Calculated properties

GW (G0W0 from PBE) gives cubic CsPbBr3 (ε_[110] = +2%, uniaxial) a theoretical minimum direct band gap of 2.376 eV.
DFT (PBEsol) gives CaMg2Sb2 [P-3m1] (+1.5% biaxial strain in the (0001) plane, other dimensions held) (remark: doubtful) a mean clamped-ion dielectric constant of 10.80 and a static refractive index n(0) averaged over directions of 3.286.
HSE06@PBE gives zincblende ZnS a theoretical bandgap of 3.6 eV. In the lab, ZnS (F-43m) shows a band gap of 3.68 eV (zincblende, 300 K).
PBE+D3(BJ) gives In2S3 [R-3m] (+0.75% biaxial strain in the (0001) plane) (remark: without LO-TO splitting) a maximum zone-center phonon frequency (no LO-TO splitting) of 283 cm-1. Experiment gives unstrained In2S3 (tetragonal defect spinel, I41/amd) a highest zone-centre phonon of 367 cm⁻¹ (Raman scattering).
vdW-DF-cx gives CaPb3 [Pm-3m] a lowest q = 0 optical phonon frequency ν_opt (minus sign if imaginary) of 37.73 cm-1.
r2SCAN meta-GGA predicts that a sheet of MoSTe has a hole effective mass m_h* harmonically averaged over directions of 3.630 m0.
DFT (PBE) predicts that Sn2LaTaO6 [No. 148] has a hole effective mass m_h* harmonically averaged over directions of 0.711 m0.
TPSS gives NbCr2Si6 [No. 21] ((001) biaxial strain, ε = +1%) an electronic density of states near the Fermi level (within about 0.2 eV) of 0.435 states/eV per atom.
GLLB-SC gives Li2CuTeS3I [No. 8] an electron effective mass m* of 0.40 m0.
GW (G0W0 from PBE) gives YGaAl2N4 [No. 111] (sheared by +5.4% between the [110] and [001] axes) a theoretical bandgap of 2.9 eV.
PET-OMat-S (machine-learned potential) predicts that CoRhNi2Cu2 [Pmm2] has a cell volume per atom of 12 Å³/atom.
DFT (PBEsol) gives Mn2FeNi3 [No. 47] (sheared by +2.25% between the [010] and [100] axes) an electronic density of states near the Fermi level (within about 0.2 eV) of 0.999 states/eV per atom, a spin polarisation in the vicinity of the Fermi level of -22.94 %, a maximum atom-resolved spin moment of 3.269 μB, a strain energy per atom of 2.161 meV/atom and a τ of 2.691 GPa.
DFT-LDA predicts that a sheet of BiSbTe3 has a theoretical bandgap of 0.8 eV.
DFT (PBEsol) predicts that Sc2CoSiN4 [No. 187] has a formation energy per atom of -0.8 eV/atom.
PET-OMat-S (machine-learned potential) predicts that MgSnN2 [No. 156] has a lowest q = 0 optical phonon frequency ν_opt (minus sign if imaginary) of 128.7 cm-1.
GFN1-xTB (tight binding) gives In3AlN4 [No. 156] a G_H of 30.01 GPa, a Young's modulus (Voigt–Reuss–Hill average) of 80.07 GPa, an elastic modulus C11 of 123.4 GPa, an elastic modulus C12 of 59.48 GPa, an elastic modulus C13 of 55.11 GPa and an elastic modulus C33 of 137.5 GPa.
r2SCAN meta-GGA gives AuTe2I [Pmma] (remark: doubtful) an electronic density of states near the Fermi level (within about 0.2 eV) of 0.100 states/eV per atom.
WC gives Nb2TiVSe8 [No. 12] a theoretical bandgap of 0.0 eV.
DFT (PBE) gives WMoO6 [P4/nmm] (-0.5% biaxial strain in the (001) plane) a cell volume per atom of 14 Å³/atom.
DFT (PBEsol) predicts that SnSi4C5 [I-4m2] (at 5 GPa) has a lowest q = 0 optical phonon frequency ν_opt (minus sign if imaginary) of 138.7 cm-1.
r2SCAN meta-GGA predicts that ZrNb2TaSi8 [No. 21] ((001) biaxial strain, ε = +1.2%) has a cell volume per atom of 15 Å³/atom.
r2SCAN meta-GGA predicts that BaPbZr2O6 [Fm-3m] has a formation energy per atom of -3.1 eV/atom.
DFT (PBE) predicts that a sheet of HfNbSe4 (in the unit cell of HfVSe4) has an electronic density of states near the Fermi level (within about 0.2 eV) of 0.411 states/eV per atom.
DFT (PBE) predicts that Mn6In2CN [No. 123] ((001) biaxial strain, ε = -1.5%) has an electronic density of states near the Fermi level (within about 0.2 eV) of 0.777 states/eV per atom, a spin polarisation in the vicinity of the Fermi level of -24.98 % and a maximum atom-resolved spin moment of 1.479 μB.
DFT (PBEsol) gives MnCoGeSi [No. 4] ((001) biaxial strain, ε = +2%) an a-axis length of 4.628 angstrom and a density of 7.470 g cm⁻³.
DFT (PBE) gives Li4NCl [No. 166] a formation energy per atom of -0.9 eV/atom.
DFT (PBEsol) gives HfZr2TiO8 [No. 111] (at 10 GPa) an a-axis length of 4.972 angstrom, a lattice constant c of 4.981 angstrom, a density of 7.240 g cm⁻³, an average nearest-neighbour interatomic distance of 1.975 angstrom, a minimum first-shell distance around Zr of 2.061 angstrom and a largest Zr–ligand distance in the first coordination shell of 2.283 angstrom.
DFT (PBE) gives LiZnPS4 [No. 82] (at 0.5 GPa) a theoretical minimum direct band gap of 3.007 eV.
r2SCAN meta-GGA gives W4S7Se [P3m1] a theoretical minimum direct band gap of 1.446 eV.
r2SCAN meta-GGA predicts that a sheet of CoBr2 has an EA of 5.2 eV.
PBE+D3(BJ) predicts that Mo3WS8 [No. 25] has an a-axis length of 3.150 angstrom, a lattice parameter b of 12.09 angstrom, a lattice constant c of 5.456 angstrom, a density of 5.822 g cm⁻³, an average nearest-neighbour interatomic distance of 2.400 angstrom and a minimum first-shell distance around Mo of 2.399 angstrom.
PET-OMat-S (machine-learned potential) predicts that VC [No. 225] (in the unit cell of TaC) (remark: without LO-TO splitting) has a maximum zone-center phonon frequency (no LO-TO splitting) of 310 cm-1.